At the r²SCAN0 level, α-strontium metatantalate (r2SCAN-optimized structure) shows a computed bandgap energy of 5.95 eV. Experimentally, it has a band gap of 4.4 eV (orthorhombic).
According to MS2, perovskite potassium trifluoronickelate in Pm-3m has a computed bandgap energy of 3.37 eV. When it is measured, the band gap is 6.2 eV (cubic perovskite, approximate value).
According to BLYP, chalcopyrite cadmium germanium diarsenide has a unit cell dimension a of 6.171 Å and a lattice parameter c of 11.775 Å. When it is measured, a = 5.943, c = 11.217 Å (tetragonal).
According to RPBE, α-nickel monosulfide in P6<sub>3</sub>/mmc has a shear modulus of a randomly oriented polycrystal of 23.8 GPa, an isotropic Young's modulus of 65.7 GPa, an orientation-averaged Poisson's ratio of 0.383, an elastic constant C<sub>11</sub> of 147 GPa, an elastic constant C<sub>12</sub> of 84.5 GPa and an elastic constant C<sub>13</sub> of 57.3 GPa.
According to HSE06, diphosphorus pentaselenide in P2<sub>1</sub>/c has a computed minimum vertical gap between the valence and conduction bands of 2.47 eV.
At the LAK level, iron(II) pyroborate in P-1 shows a unit cell dimension a of 3.344 Å, a b lattice parameter of 6.116 Å, a lattice parameter c of 9.354 Å, a unit cell angle ∠(b, c) of 104.01 degrees, a lattice angle β of 91.00 degrees and a γ of 91.68 degrees. As measured, it has a = 3.231, b = 6.157, c = 9.355 Å (single crystal, single-crystal diffraction, on the paper's own axes).
At the r²SCAN level, PtPb in P63/mmc shows a cohesive energy of 4.56 eV/atom.
At the HSE06 level, boron antimonide in F-43m shows a computed minimum vertical gap between the valence and conduction bands of 3.58 eV.
At the revPBE+D3 level, alpha-dicobalt silicide shows a spin moment at the Co site of 0.31 μB.
At the AM05 level, ScCu<sub>2</sub> in I4/mmm shows a volume of 14.6 Å³ per atom.
According to OFR2, wurtzite-stannite Cu<sub>2</sub>MgSiS<sub>4</sub> has a volume of 18.4 Å³ per atom. When Cu2MgSiS4 (Pmn21) is measured, the volume is 18.83 Å³/atom (293 K, diffraction).
At the B3LYP level, barium diazide in P2<sub>1</sub>/m shows an ion-clamped dielectric constant of 2.75.
According to r²SCAN+D4, gamma-CuTi-type TiAg has a unit cell dimension a of 2.888 Å and a lattice parameter c of 8.138 Å. Experiment gives it a = 4.11 Å (tP4).
At the r²SCAN+rVV10 level, scheelite-type zirconium orthogermanate shows a volume of 10.4 Å³ per atom. As measured, it has a volume of 10.41 Å³/atom (diffraction).
According to revTPSS, nickel thiophosphate in C2/m (remark: it relaxed far from the starting structure) has a volume of 23.0 Å³ per atom.
According to HSE06, chalcopyrite copper gallium selenide has a computed bandgap energy of 1.36 eV. Measurements on it find a band gap of 1.68 eV (chalcopyrite).
At the HSE06 level, caesium metavanadate in Pbcm (r2SCAN-optimized structure) (remark: it relaxed far from the starting structure) shows a computed minimum vertical gap between the valence and conduction bands of 4.75 eV.
According to SCAN, Heusler Rh<sub>2</sub>MnGe has a spin moment at the Rh site of 0.56 μB and a spin moment at the Mn site of 3.84 μB.
At the MACE-MPA-0 (a learned potential that was trained on PBE), at its own relaxed structure and not DFT's level, inverse Heusler Fe<sub>2</sub>CoSi in F-43m shows a volume of 11.1 Å³ per atom.
According to optB86b-vdW, Tl in P63/mmc has an elastic constant C<sub>33</sub> of 55.5 GPa, an elastic constant C<sub>44</sub> of 8.3 GPa and an elastic constant C<sub>66</sub> of 4.3 GPa. Experimentally, it has a C33 of 54.9 GPa (hexagonal, single crystal, 298 K), a C44 of 7.27 GPa (alpha, hcp, single crystal, 295 K, adiabatic) and a C66 of 2.7 GPa (hcp, 300 K).
At the BLYP level, molybdite (molybdic oxide) (remark: it relaxed far from the starting structure) shows a volume of 20.7 Å³ per atom. Experimentally, MoO3 (Pnma) has a volume of 12.69 Å³/atom (diffraction).
According to vdW-DF2, hexaboron monoxide in R-3m has a bulk modulus B<sub>0</sub> of 219 GPa. When it is measured, the bulk modulus is 243 GPa (polycrystal, 99% dense, pulse-echo ultrasound).
According to DD-r²SCANH with spin-orbit coupling, chalcopyrite zinc germanium diarsenide in I-42d (r2SCAN-optimized structure) has a computed minimum vertical gap between the valence and conduction bands of 0.87 eV. In experiments on it, the band gap is 1.15 eV (chalcopyrite, at Γ).
At the vdW-DF3-opt2 level, spinel ZnSc<sub>2</sub>S<sub>4</sub> shows a volume of 20.4 Å³ per atom.
At the r²SCAN+rVV10 level, dirhenium heptoxide in P2<sub>1</sub>2<sub>1</sub>2<sub>1</sub> shows a unit cell dimension a of 5.391 Å, a b lattice parameter of 12.309 Å and a lattice parameter c of 15.021 Å. In the lab, Re2O7 (P212121) shows a = 5.448, b = 12.508, c = 15.196 Å (diffraction, on the paper's own axes).
According to PBEsol, harmonic, on the crystal relaxed again in that, orthorhombic palladium diselenide (remark: relaxed again into space group Pa-3, with a volume 11% smaller than its ground state's; without LO-TO splitting) has a top zone-centre optical mode of 197 cm-1. Experimentally, it has a highest zone-centre phonon of 271.5 cm⁻¹ (orthorhombic puckered pentagonal layered, 300 K, Raman).
At the evGW0 level, altaite (lead(II) telluride) (geometry: r2SCAN-rVV10) shows a computed minimum vertical gap between the valence and conduction bands of 1.28 eV. In experiments on it, the smallest direct gap is 0.32 eV (rocksalt, 300 K).
At the revPBE level, BaTm<sub>2</sub>ZnO<sub>5</sub> in Pnma (remark: 4f levels left out) shows a computed minimum vertical gap between the valence and conduction bands of 3.09 eV.
At the PBE+D3 level, diantimony pentoxide in C2/c shows a volume of 11.8 Å³ per atom. Measurements on it find a volume of 11.37 Å³/atom (diffraction).
At the PBE level, hexagonal close-packed thulium shows a longitudinal velocity of sound of 3.06 km s⁻¹, a S-wave velocity V<sub>S</sub> of 1.82 km s⁻¹ and a Debye characteristic temperature of 193 K. In experiments on Tm (P63/mmc), the longitudinal speed of sound is 3.02 km/s, the transverse speed of sound is 1.809 km/s (293 K) and the Debye temperature is 191 K (298 K, from elastic constants).
According to PBE, corundum-type chromic oxide has a formation energy of -1.98 eV/atom. In experiments on it, the formation enthalpy is -1128.4 kJ/mol (hexagonal, 298 K).
At the revPBE+D3 level, pentavanadium trisilicide in I4/mcm shows a spin moment at the V site of 0.00 μB.